First-principles data

## Na2Cu3O4 [Pnma]
r2SCAN results
remark: the magnetic order is undecided
net spin moment: 0.12 μB/atom

## MoCuSi2 [Cm]
r2SCAN results
net spin moment: 0.00 μB/atom

## MnAl9Si2 [P-3m1], (01-14)-oriented surface
r2SCAN results
electron work function: 4.16 eV

## B3NO6 [P1], start: HSE06
derived from G0W0 from HSE06 results
G0W0 correction to the HSE06 band gap: 3.39 eV

## Cu5Co13O24 [I-4m2]
r2SCAN+U results
net spin moment: 0.00 μB/atom

## Ca2RuIn [R-3m]
r2SCAN results
net spin moment: 0.00 μB/atom

## GdFe3Be2 [P6/mmm]
r2SCAN results
atomic volume: 13.3 Å³ per atom

## Al4SiC2 [P21/m], no spin
r2SCAN results
crystal density: 2.88 g/cc
energy of cohesion: 4.98 eV/atom
density of states at the Fermi level: 0.145 per eV per atom

## ZnAl2SnO6 [Cm]
r2SCAN+rVV10 results
E_form: -2.59 eV/atom

## BeMoO4 [P-1]
r2SCAN+rVV10 results
bulk elastic modulus: 26 GPa

## TiSe2 [R-3m]
r2SCAN+rVV10 results
atomic volume: 22.7 Å³ per atom
experiment: TiSe2 (P-3m1): volume = 21.60 Å³/atom (diffraction)

## ScAlCO [R-3m]
diffusion Monte Carlo on cohesion (with LDA's fixed nodes, against r2SCAN) results
cohesive energy correction ΔE_coh from diffusion quantum Monte Carlo: -0.02 eV/atom